La₃Y₅O₁₂ [P1] was studied in r²SCAN, where its refractive index n for polarisation along θ = 88° from z, φ = 60° from x equals 1.965, its refractive index n for polarisation along θ = 67° from z, φ = −31° from x equals 1.968 and its refractive index n for polarisation along θ = 23° from z, φ = 154° from x equals 1.969.
Within r²SCAN, Cu3TaSe2S2 [Cmm2] is found to have a na of 2.512, a nb of 2.485 and an index of refraction for c-polarized light of 2.484.
Within r²SCAN, BeCN2 [I-42d] is found to have a refractive index for light polarized perpendicular to the c axis of 1.696 and an index of refraction for c-polarized light of 2.185.
Within r²SCAN, BaSrNi2O6 [P-6m2] is found to have a refractive index for light polarized perpendicular to the c axis of 2.110 and an index of refraction for c-polarized light of 2.820.
Within r2SCAN and r2SCAN+rVV10, YAlSe₃ [Pm] is found to have a refractive index n for polarisation along θ = 83° from z, φ = 180° from x of 2.207, a refractive index n for polarisation along θ = 7° from z, φ = 0° from x of 2.358 and a nb of 2.468.
InBF₄ (indium(I) tetrafluoroborate) [Pmn2₁] was studied in r²SCAN, where its na equals 1.542, its nb equals 1.530 and its index of refraction for c-polarized light equals 1.540.
In the lab, SiC (P63mc) shows a refractive index of 2.648 (at 546.1 nm, in the basal plane, minimum deviation) and a refractive index of 2.7029 (at 601.6 nm, along c, 300 K, Cauchy fit to Powell's minimum-deviation data). Within r²SCAN, 2H-carborundum [P6₃mc] is found to have a refractive index for light polarized perpendicular to the c axis of 2.544 and an index of refraction for c-polarized light of 2.610.
Measurements on GaS (P63/mmc) find a refractive index of 2.715 (at 633 nm). Measurements on GaS (beta, hexagonal layered, P63/mmc) find a refractive index of 2.79 (single crystal, at 570 nm, in the basal plane, 300 K, optical transmission and reflection). GaS [P-6m2] was studied in r²SCAN, where its refractive index for light polarized perpendicular to the c axis equals 2.531 and its index of refraction for c-polarized light equals 2.214.
NaHg2O2I [P6222] was studied in r²SCAN, where its refractive index for light polarized perpendicular to the c axis equals 2.274 and its index of refraction for c-polarized light equals 2.055.
Ca5(BO3)3F [Cm] was studied in r²SCAN, where its refractive index n for polarisation along θ = 23° from z, φ = 180° from x equals 1.640, its nb equals 1.676 and its refractive index n for polarisation along θ = 67° from z, φ = 0° from x equals 1.692.
Within r²SCAN, CdBe₂Se₃ [Fdd2] is found to have a na of 2.465, a nb of 2.449 and an index of refraction for c-polarized light of 2.412.
Measurements on AlPO4 (P3221) find a refractive index of 1.5235 (at 589 nm, in the basal plane, mineralogical optical data). Within r²SCAN, AlPO₄ (aluminium orthophosphate) [P2₁] is found to have a refractive index n for polarisation along θ = 72° from z, φ = 180° from x of 1.446, a refractive index n for polarisation along θ = 18° from z, φ = 0° from x of 1.447 and a nb of 1.449.
Within r²SCAN, HgCd₂S₃ [Cc] is found to have a nb of 2.552, a refractive index n for polarisation along θ = 79° from z, φ = 0° from x of 2.556 and a refractive index n for polarisation along θ = 11° from z, φ = 180° from x of 2.568.
Ag3SiF7 [Cm] was studied in r²SCAN, where its refractive index n for polarisation along θ = 71° from z, φ = 0° from x equals 1.634, its nb equals 1.688 and its refractive index n for polarisation along θ = 19° from z, φ = 180° from x equals 1.726.
When YF3 (Pnma) is measured, the refractive index is 1.46 (at 2500 nm). YF₃ (yttrium(III) fluoride) [P6₃cm] was studied in r²SCAN, where its refractive index for light polarized perpendicular to the c axis equals 1.634 and its index of refraction for c-polarized light equals 1.623.
When LiGaO2 (Pna21) is measured, the refractive index is 1.7768 (single crystal, at 500 nm, middle principal value). Within r²SCAN, beta-lithium metagallate is found to have a na of 1.773, a nb of 1.742 and an index of refraction for c-polarized light of 1.772.
BaLa₄Si₃O₁₃ [P6₃] was studied in r²SCAN, where its refractive index for light polarized perpendicular to the c axis equals 1.888 and its index of refraction for c-polarized light equals 1.861.
Within r²SCAN, Zn₃WN₄ [Pmn2₁] is found to have a na of 2.505, a nb of 2.477 and an index of refraction for c-polarized light of 2.572.
CaAgSb [P63mc] was studied in r2SCAN and r2SCAN+rVV10, where its refractive index for light polarized perpendicular to the c axis equals 3.711 and its index of refraction for c-polarized light equals 3.690.
Within r²SCAN, Ba(BF₄)(PF₆) [P6̄2m] is found to have a refractive index for light polarized perpendicular to the c axis of 1.358 and an index of refraction for c-polarized light of 1.361.
Within r²SCAN, BaCu2SiSe3S [P1] is found to have a refractive index n for polarisation along θ = 2° from z, φ = −91° from x of 2.262, a refractive index n for polarisation along θ = 89° from z, φ = 47° from x of 2.628 and a refractive index n for polarisation along θ = 89° from z, φ = 137° from x of 2.675.
Within r2SCAN and r2SCAN+rVV10, MgBeTe₂ [P4̄m2] is found to have a refractive index for light polarized perpendicular to the c axis of 2.438 and an index of refraction for c-polarized light of 2.431.
NiO₂ (nickel(IV) oxide) [P6₃mc] was studied in r²SCAN, where its refractive index for light polarized perpendicular to the c axis equals 3.646 and its index of refraction for c-polarized light equals 2.091.
MgBeSn₂As₄ [I4̄] was studied in r²SCAN, where its refractive index for light polarized perpendicular to the c axis equals 3.312 and its index of refraction for c-polarized light equals 3.306.